PET-OMAD-S (machine-learned potential) predicts that C$_2$CrMo$_3$N$_2$(11-20) surface (P-6m2, hexagonal) (thickness t = 5.6 Å) has an E$_{surf}$ of 2.72 J/m^2. RPBE gives AlGaO$_3$ (R32, rhombohedral) a ΔH$_f$ of -2.22 eV/atom. r2SCAN+rVV10 gives ThCr2Si2-type As$_2$BaRh$_2$(101) surface (thickness t = 3.8 Å) a near-Fermi-level density of states (DOS, window half-width ≈ 0.2 eV) of 1.083 states/eV per atom. rev-vdW-DF2 predicts that SnGeSe4 (P2/m) has a volume per atom of 24.5 Å³/atom. HSE06@PBE predicts that ilmenite-type LiO$_3$Ta(11-20) surface (thickness t = 7.9 Å) has a valence band maximum below the vacuum level of 8.17 eV. GGA-PBEsol predicts that AsGa$_2$N (P3m1, trigonal) has an a-axis lattice constant of 3.572 Å, a lattice constant c of 6.028 Å, a density of 5.693 g/cm3, a mean nearest-neighbour distance of 2.092 Å and a minimum nearest-neighbour distance of 1.951 Å. MACE-MPA-0 (machine-learned potential) predicts that BaO$_6$SnSrTi (Pmm2, orthorhombic) has a volume per atom of 13.6 Å³/atom. PET-OMat-S (machine-learned potential) gives CdAs (Pbca) a ΔH$_f$ of -0.08 eV/atom. GGA-PBE gives In$_5$N$_2$P$_3$ (Imm2, orthorhombic) (remark: doubtful: it includes the strain energy of another functional's geometry) a ΔH$_f$ of 0.00 eV/atom. GGA-PBE predicts that Al$_2$CS (R3m, rhombohedral) has an elastic modulus C$_{13}$ of 30.02 GPa, an elastic modulus C$_{33}$ of 139.5 GPa and an elastic modulus C$_{44}$ of 42.22 GPa. GGA-PBEsol gives Bi$_2$Pb$_2$Te$_5$(010) surface (Cm, monoclinic) (thickness t = 6.3 Å) a mean nearest-neighbour distance of 2.938 Å, a z$_{max}$ − z$_{min}$ of the slab's atomic positions of 4.130 Å and a minimum nearest-neighbour distance of 2.856 Å. GGA-PBEsol predicts that CaHF (F-43m) has an a-axis lattice constant of 5.398 Å, a density of 2.537 g/cm3, a mean nearest-neighbour distance of 2.337 Å and a minimum nearest-neighbour distance of 2.337 Å. r²SCAN gives a neutral N$_{i}$ center in β-B$_2$Mo (R-3m, rhombohedral) (supercell size: 24 atoms) a maximum host-atom displacement Δr$_{max}$ of 0.358 Å. WC predicts that the (100) surface of WMoSi4 (Cmmm) (9.0 Å film) has a near-Fermi-level density of states (DOS, window half-width ≈ 0.2 eV) of 0.468 states/eV per atom. GGA-PBEsol gives TiPtSiGe (Pmn21) a near-Fermi-level density of states (DOS, window half-width ≈ 0.2 eV) of 0.427 states/eV per atom. DFT-LDA predicts that P substituting for As (site 1 of 2) in MgH4As2O8 (P-1) (1 in 4) has a calculated largest energy gap near the Fermi level of 3.507 eV and a calculated occupied-unoccupied gap of 3.507 eV. GGA-PBEsol gives Pb2SnSe2S (Fmm2) a density of 7.455 g/cm3, a mean nearest-neighbour distance of 2.949 Å and a mean S–neighbor distance (6 nearest neighbors) of 2.972 Å. GGA-PBE predicts that a F$_{O}$ center in cristobalite-type GeO$_2$ (P4$_1$2$_1$2, tetragonal) (1 in every 16 substituted) has a calculated largest energy gap near the Fermi level of 1.573 eV and a calculated occupied-unoccupied gap of 0.739 eV. Experiment gives undoped GeO2 (rutile, P42/mnm) a band gap of 4.68 eV (10 K, optical absorption). GGA-PBE predicts that PtSiZr(001) surface (Pnma, orthorhombic) (thickness t = 11.4 Å) has a mean nearest-neighbour distance of 2.575 Å, a z$_{max}$ − z$_{min}$ of the slab's atomic positions of 10.04 Å and a minimum nearest-neighbour distance of 2.434 Å. GGA-PBEsol predicts that GeSi$_5$Sn$_2$ (Cm, monoclinic) has a ΔH$_f$ of 0.11 eV/atom. GGA-PBE predicts that a (100) film of Y2Sc3N5 (about 10 Å thick ({211} on the underlying cubic axes), with In for the outermost Y) has a near-Fermi-level density of states (DOS, window half-width ≈ 0.2 eV) of 0.483 states/eV per atom. GGA-PBE gives rock-salt CTa(110) surface (Fm-3m, cubic) (thickness t = 9.4 Å) a workfunction of 3.99 eV. As measured, CTa (Fm-3m) has a work function of 3.8 eV. DFT-LDA predicts that a neutral Si$_{Zn}$ center in chalcopyrite P$_2$SiZn (I-42d, tetragonal) (supercell size: 32 atoms) has an average outward displacement of the defect's nearest neighbors of -0.044 Å and a maximum host-atom displacement Δr$_{max}$ of 0.057 Å. HSE06@PBE predicts that GeO$_8$Si$_2$Sn (C2, monoclinic) has a calculated E$_g$ of 5.15 eV.